Sc2(SeO3)(SeO4)(TeO3) (P21/c): theory against experiment

Volume
- calculated, DFT (r2SCAN): 14.81 Å³/atom
- calculated, r2SCAN+rVV10: 14.43 Å³/atom
- experiment: 14.64 Å³/atom (298 K, diffraction)